First-principles data

Al [Fm-3m], (110) surface, 12.8 Å film; PBEsol+D3(BJ); E_vac − E_F 4.21 eV; vs measured: work function = 4.28 eV (fcc, (110) face)
tetragonal Ti2Nb2C3N [I4/mmm]; LDA; calculated band gap 0.00 eV
sphalerite-type CdSe, (110) face, slab thickness = 6.6 Å; GGA-PBE; average nearest-neighbour interatomic distance 2.635 angstrom; geometric slab thickness excluding atomic radii 4.708 angstrom; shortest interatomic distance 2.616 angstrom
trigonal Al4PAs2Sb [P3m1]; r2SCAN+D3(BJ) (remark: doubtful); average electron effective mass 0.34 m_e